First-principles data

Formula & Space group & System & Theory & Remark & Result & measured \\
\hline
Ta3Nb5P8 & P1 & neutral Nb-on-Ta antisite (site 2 of 2), 32-atom cell, from the pure elements & MS1 & doubtful: it includes the strain energy of another functional's geometry & formation energy -0.22 eV & - \\
Zn4N2HF & F222 & - & PBEsol & doubtful: it relaxed to a cell whose proportions differ from the given one's by over 8% & volume 10.6 Å³ per atom & - \\
Ca2AgAuAs2 & - & (11-20) film, about 9 Å thick & HSE06 & - & calculated smallest direct gap 0.930 eV & - \\
Mn23C6 & Fm-3m & Ge_C, on 1 of 6 sublattice sites & MACE-MPA-0 (machine-learned potential) & - & substitution energy 2.36 eV & - \\
TaNb8 & - & (100) film, about 10 Å thick, with Cr for the outermost Nb & HSE06 & doubtful & density of states within about 0.2 eV of the Fermi level 0.711 states/eV per atom & - \\
CuSbS2 & C2/c & - & r2SCAN & doubtful: it relaxed to a cell whose proportions differ from the given one's by over 8% & formation energy -0.20 eV per atom & CuSbS2 (Pnma): formation enthalpy -127 kJ/mol (at 298 K, by electromotive force measurements) \\
Ca5Cu2In & Fmmm & neutral In-on-Ca antisite (14-fold site), 32-atom cell & HSE12s & - & density of states within about 0.4 eV of the Fermi level 0.550 states/eV per atom & - \\
MnCuGa & P6_3/mmc & - & BEEF-vdW & - & density of states within about 0.4 eV of the Fermi level 0.563 states/eV per atom; spin polarisation near the Fermi level -32.74 %; largest spin moment on one atom 2.959 μB & - \\
Cs2K4IBr5 & Cmmm & - & HSE06 & - & calculated band gap 4.84 eV & - \\
La2Ir3CoSi4 & P-4m2 & neutral V_Si (next to 2 Co, 2 Ir and 1 Si), relative to the pure elements, supercell of 30 atoms & PBEsol & - & formation energy 3.52 eV & - \\
hexagonal Mg3BN3 & - & Se_B, Se doping level: 25% & B3LYP & - & calculated gap between filled and empty levels 0.000 eV & - \\
FePd5 & Cmmm & (010) surface plane, 22.9 Å slab & r2SCAN & doubtful: it includes the strain energy of another functional's geometry & surface energy 1.60 J/m² & - \\
Zr3Nb2Ge3 & P6_3/mcm & In_Ge, on 1 of 12 sublattice sites & PET-MAD-S 1.6 (machine-learned potential) & - & substitution energy 1.53 eV & - \\
SrO2 & C2/c & (010) surface plane, 3.8 Å slab & HSE06 & - & calculated band gap 4.03 eV & - \\
WGeAs & C2/m & (110) surface plane, 12.1 Å slab & PET-OMAD-S (machine-learned potential) & - & surface energy 1.57 J/m² & - \\
Ba2Ca2MnCoN4 & Cm & - & PET-OMat-S (machine-learned potential) & - & elastic Debye temperature 294.1 K & - \\